Compound	Symmetry	Case	experimental value	Method	Result
hexagonal PdHg	P6/mmm	no spin	PdHg (P4/mmm): formation enthalpy = -11.3 kcal/mol, or -0.245 eV/atom	DFT (r2SCAN)	formation energy from the elements -0.21 eV atom⁻¹
hexagonal AuCN (gold cyanide)	P6mm	-	-	rev-vdW-DF2	net magnetization 0.00 μ_B/atom
tetragonal Sr2CuO4	I4/mmm	-	-	r2SCAN+rVV10	net magnetization 0.00 μ_B/atom
orthorhombic KGa	Pnma	-	-	DFT (r2SCAN)	calculated energy gap 0.00 eV
LiSr2ReN4	P21/m	-	-	DFT (r2SCAN)	formation energy from the elements -1.02 eV atom⁻¹
zinc-blende GaSb	F-43m	-	band gap = 0.7 eV (sphalerite)	hybrid DFT (HSE06)	calculated energy gap 0.77 eV
orthorhombic NaPrMn2O6	Cmmm	-	-	a test of r2SCAN's magnetic order (no splitting calculated)	HSE06-calculated average altermagnetic (AM) splitting of opposite-spin bands 0.000 eV
tetragonal Hf3Ti2Pt3C	P4/mmm	-	-	DFT (r2SCAN)	average volume per atom 16.4 Å³/atom
Ba2CuPdO4	Imma	-	-	DFT (r2SCAN)	largest local moment 0.48 μ_B; magnetic polarization J 0.00 T; ferromagnetic stabilization energy relative to the lowest competing magnetic order -74 meV per magnetic atom
tetragonal Fe3Rh	P4/mmm	-	-	DFT (r2SCAN)	average volume per atom 12.6 Å³/atom
triclinic SbAsCl5F3	P-1	-	-	r2SCAN+D4	formation energy from the elements -1.42 eV atom⁻¹
monoclinic Gd2Mo2C3	C2/m	-	volume = 15.07 Å³/atom (293 K, diffraction)	DFT (PBE)	average volume per atom 15.2 Å³/atom
orthorhombic WPt	Pmma	-	-	DFT (r2SCAN)	electronic DOS at the Fermi energy normalised by its fuller-side mean 0.88; electronic density of states (DOS) averaged over the fuller side 0.68 per eV per atom
hexagonal GdNiIr4	P63/mmc	-	-	DFT (r2SCAN)	shear modulus G 101 GPa; elastic modulus 265 GPa
Cs2Pd3S4	Fmmm	-	Cs2Pd3S4 (C2/m): density = 4.93 g/cm³ (pycnometry)	r2SCAN+rVV10	volumetric mass density 5.08 g cm⁻³; energy relative to competing phases -81 meV/atom; energy of cohesion 3.92 eV atom⁻¹
tetragonal AgBe2AlTe4	I-4	-	-	hybrid DFT (HSE06)	calculated energy gap 2.33 eV
LiCd9Ti4Cl26	R3	-	-	r2SCAN+U+rVV10	average volume per atom 24.1 Å³/atom
hexagonal NiGe (nickel germanide)	P63/mmc	-	-	DFT (r2SCAN)	K0 155 GPa
rhombohedral SrCaHf2O6	R3	-	-	DD-RSH-CAM with spin-orbit coupling	calculated energy gap 7.42 eV
tetragonal Na2SrAs2	I4/mmm	-	-	HSEsol	calculated energy gap 0.00 eV
cubic Au2InSn3	Pn-3m	-	-	DFT (r2SCAN)	net magnetization 0.00 μ_B/atom
Cs3Au3Sb2	Cmcm	-	-	DFT (r2SCAN)	net magnetization 0.00 μ_B/atom
orthorhombic K3FeO4 (potassium ferrate(V))	Fmm2	-	-	DFT (r2SCAN)	calculated energy gap 1.01 eV
Ba3Ho4O9	R32	gap: HSE06, wavelength: 589, thickness: 500	-	PBEsol with independent particles and HSE06's gap	polarization anisotropy of the absorption onset 0.31 eV; α at λ = 589 nm 0.00 per μm; electronic contribution to the relative permittivity at the independent-particle level 3.96; νd 36.4
tetragonal PdPtCu	I4mm	-	-	DFT (r2SCAN)	K0 205 GPa
monoclinic LiFeS2	Cm	-	-	DFT (r2SCAN)	largest local moment 3.45 μ_B; magnetic polarization J 0.00 T; ferromagnetic stabilization energy relative to the lowest competing magnetic order -418 meV per magnetic atom
trigonal Li2CeCl6	P-31m	-	-	hybrid DFT (HSE06)	calculated energy gap 3.21 eV
rhombohedral KZr3Te6	R-3	-	-	r2SCAN+rVV10	shear modulus G 13 GPa; elastic modulus 32 GPa
tetragonal Ag2HgSnS4	I-4	-	Ag2HgSnS4 (wurtzite-stannite, Pmn21): band gap = 1.32 eV	r2SCAN+rVV10	calculated minimum direct energy gap 0.41 eV
orthorhombic NbIrSi	Pnma	-	-	DFT (PBE)	volumetric mass density 11.55 g cm⁻³; energy relative to competing phases -190 meV/atom; energy of cohesion 7.16 eV atom⁻¹; D(EF) 0.23 per eV per atom
rhombohedral CsFe(CN)3	R3m	-	-	DFT (r2SCAN)	net magnetization 0.00 μ_B/atom
monoclinic LiOH·H2O	C2/m	-	volume = 7.59 Å³/atom (diffraction)	hybrid DFT (HSE06)	average volume per atom 7.7 Å³/atom